Calculations on GeNb$_{3}$O$_{6}$ in P6$_{3}$/mcm, No. 193 with r2SCAN yield a resistivity times mean free path along worst axis of 825 ×10⁻¹⁶ Ω m².

With r2SCAN, we obtain for Y$_{5}$Ru$_{2}$Bi in I4/mcm, No. 140 an elastic constant (C11) of 99.2 GPa, an elastic constant (C12) of 52.4 GPa, an elastic constant (C13) of 46.6 GPa, an elastic constant (C33) of 64.3 GPa, an elastic constant (C44) of 26.2 GPa and an elastic constant (C66) of 27.3 GPa.

Calculations on Ba3Pd2In9 in Immm with r2SCAN yield a unscreened plasma energy of free electrons of 2.72 eV, a least unscreened plasma energy over polarisations of 2.31 eV, a lowest plasmon of 10.74 eV, a plasmonic quality −ε1/ε2 at 633 nm of 0.16, a sunlight absorbed by an opaque piece of 39 % and a daylight through a 10 nm film of 24 %.

Calculations on BiScSe$_{2}$ in R-3m, No. 166 with r2SCAN+rVV10 yield a quadrupole coupling size (Sc) of 5.41 MHz, a highest NQR line (Sc) of 1.16 MHz, a field gradient Vzz (Se) of 13.9 ×10²¹ V/m² and a field gradient's asymmetry (Se) of 0.00.

Calculations on ZnZr$_{2}$F$_{11}$ in C2/c, No. 15 with HSE06 yield a calculated least direct gap of 2.25 eV.

Calculations on CuAuTe$_{4}$ in P2/c, No. 13 with r2SCAN+rVV10 yield a states at the Fermi level per eV per atom of its element (Cu 3d) of 0.043, a states at the Fermi level per eV per atom of its element (Au 5d) of 0.032, a states at the Fermi level per eV per atom of its element (Te 5s) of 0.004 and a states at the Fermi level per eV per atom of its element (Te 5p) of 0.081.

Calculations on CoTaTe4 in Pmn21 with r2SCAN+rVV10 yield a volume of 25.5 Å³/atom.

Calculations on Ti$_{4}$PSe$_{5}$ in C2/m, No. 12 with r2SCAN yield a resistivity times mean free path along worst axis of 82.2 ×10⁻¹⁶ Ω m².

With r2SCAN, we obtain for Ca$_{2}$Pd$_{3}$O$_{8}$ in C2/m, No. 12 a calculated least direct gap slope with log volume of -1.05 eV and a hydrostatic bulk modulus of 127 GPa.

Calculations on TiPd$_{6}$Cu$_{2}$ in C2/m, No. 12 with r2SCAN yield a field gradient Vzz (Ti) of -1.92 ×10²¹ V/m², a field gradient's asymmetry (Ti) of 0.53, a quadrupole coupling size (Ti) of 11.4 MHz, a highest NQR line (Ti) of 2.38 MHz, a field gradient Vzz (Cu) of -2.08 ×10²¹ V/m² and a field gradient's asymmetry (Cu) of 0.26.

With r2SCAN, we obtain for BiIrS$_{2}$ in R-3m, No. 166 an absorption of a small sphere in water (400 to 700 nm) of 14 μm²/μm³ and an absorption of a small sphere in water (700 to 1350 nm) of 8.9 μm²/μm³.

Calculations on Rb2YPuO4 in P2/m with r2SCAN yield a sizes of spin moments (with spin-orbit coupling, Pu) of 4.21 μB.

Calculations on Zr2Te4O11Cl2 in P-1 with HSE06 yield a calculated least direct gap of 4.28 eV, a calculated band gap with spin-orbit coupling of 4.15 eV and a calculated least direct gap with spin-orbit coupling of 4.24 eV.

Calculations on La$_{2}$Mg$_{3}$Rh$_{2}$ in C2/m, No. 12 with r2SCAN yield an interband ε2 (3 eV) of 13 and an interband ε2 (5 eV) of 5.7.

With r2SCAN, we obtain for calcium oxalate (CaC$_{2}$O$_{4}$) in C2/m, No. 12 an electron mass (along b) of 3.1 m_e, an electron mass (at 15° from c) of 5.0 m_e and an electron mass (at 15° from the normal to the bc plane) of 10 m_e.

With r2SCAN shifted to the HSE06 gap, we obtain for RbTl$_{2}$AlF$_{6}$ in R-3m, No. 166 a refractive index at 589 nm (across c) of 1.66 and a refractive index at 589 nm (along c) of 1.65.

With r2SCAN, we obtain for Ta$_{2}$Co$_{3}$Ge in P6$_{3}$/mmc, No. 194 a nearest neighbours (Co–Co) of 2.36 Å, a nearest neighbours (Co–Ge) of 2.39 Å and a nearest neighbours (Ta–Co) of 2.73 Å.

With r2SCAN, we obtain for Fe3Ni4Ir in C2/m a formation energy of -0.11 eV/atom.

Calculations on K$_{2}$Pt(NO$_{2}$)$_{4}$Cl$_{2}$ in P2$_{1}$/c, No. 14 with r2SCAN shifted to the HSE06 gap yield a refractive index at long wavelengths of 1.85, an electronic permittivity of 3.44, a refractive index at 589 nm of 1.94, a birefringence at long wavelengths of 0.182, a birefringence at 589 nm of 0.195 and a Abbe number of 12. Experimentally, K2Pt(NO2)4Cl2 (phase not stated) has a refractive index of 1.73 (single crystal, middle principal value, isomer with Cl trans to Cl).

With r2SCAN, we obtain for K3Cu2HgF9 in P-3m1 a nearest neighbours (Cu–F) of 1.98 Å, a nearest neighbours (Hg–F) of 2.26 Å and a nearest neighbours (K–F) of 2.88 Å.

With HSE06, we obtain for AgMnO$_{2}$ in Cmcm, No. 63 a calculated band gap of 2.17 eV. When AgMnO2 (C2/m) is measured, the band gap is 1.43 eV (powder, indirect optical transition).

Calculations on Ce$_{7}$Ni$_{3}$ in P6$_{3}$mc, No. 186 with r2SCAN yield a field gradient Vzz (Ni) of 6.30 ×10²¹ V/m², a field gradient's asymmetry (Ni) of 0.78, a quadrupole coupling size (Ni) of 24.7 MHz and a highest NQR line (Ni) of 13.5 MHz.

Calculations on TaWSe$_{4}$ in P-6m2, No. 187 with r2SCAN+rVV10 yield a formation energy of -0.76 eV/atom.

With r2SCAN, we obtain for Sc$_{3}$Zn$_{2}$Ga$_{4}$ in C2/m, No. 12 an interband ε2 (0.5 eV) of 32, an interband ε2 (0.75 eV) of 26, an interband ε2 (1 eV) of 21, an interband ε2 (1.25 eV) of 20, an interband ε2 (1.5 eV) of 19 and an interband ε2 (2 eV) of 18.

Calculations on TiRhGa in P6$_{3}$/mmc, No. 194 with r2SCAN yield a plasma frequency of 3.77 eV, a rms Fermi velocity of 4.95 ×10⁵ m/s, a resistivity times mean free path of 18.2 ×10⁻¹⁶ Ω m², a lowest plasma frequency of 3.05 eV, a highest plasma frequency of 4.08 eV and a resistivity times mean free path along best axis of 15.3 ×10⁻¹⁶ Ω m².

Calculations on Ti$_{4}$GeC$_{2}$Sb in P-6m2, No. 187 with r2SCAN yield a plasma frequency of 4.71 eV, a rms Fermi velocity of 4.88 ×10⁵ m/s, a resistivity times mean free path of 11.2 ×10⁻¹⁶ Ω m², a lowest plasma frequency of 2.96 eV, a highest plasma frequency of 5.37 eV and a resistivity times mean free path along best axis of 8.81 ×10⁻¹⁶ Ω m².

With r2SCAN, we obtain for SrIrO$_{3}$ in Cmcm, No. 63 a nearest neighbours (Ir–O) of 1.99 Å and a nearest neighbours (Sr–O) of 2.49 Å.

Calculations on Ca$_{3}$ZnIn$_{3}$Ge$_{2}$ in P-62m, No. 189 with r2SCAN (remark: metallic, and in good metals electrons carry most of the heat) yield a bulk over shear modulus of 1.58, a longitudinal sound speed of 4.31 km/s, a transverse sound speed of 2.52 km/s, a mean sound speed of 2.80 km/s, a Debye temperature of 290 K and a minimum lattice thermal conductivity of 0.63 W/(m K).

With r2SCAN, we obtain for V$_{8}$Os in I4/mmm, No. 139 a states at the Fermi level of 1.23 per eV per atom.

Calculations on Na$_{2}$MnF$_{4}$ in Pbam, No. 55 with r2SCAN+U yield an electron density of states mass of 0.58 m_e, an effective density of conduction states at 300 K of 1.1e+19 per cm³, a distance to the next conduction band of its spin of 1.15 eV, a hole mass of 33 m_e, a hole density of states mass of 18 m_e and an effective density of valence states at 300 K of 2e+21 per cm³.

With r2SCAN+rVV10, we obtain for Cs$_{3}$BiU$_{2}$Se$_{9}$ in P-3m1, No. 164 a mean Bader charge (Cs) of 0.81 e, a mean Bader charge (Bi) of 1.27 e, a mean Bader charge (U) of 1.95 e and a mean Bader charge (Se) of -0.85 e.

Calculations on Hf$_{4}$Co$_{3}$Ru in I4/mmm, No. 139 with r2SCAN yield an interband ε2 (3 eV) of 19 and an interband ε2 (5 eV) of 12.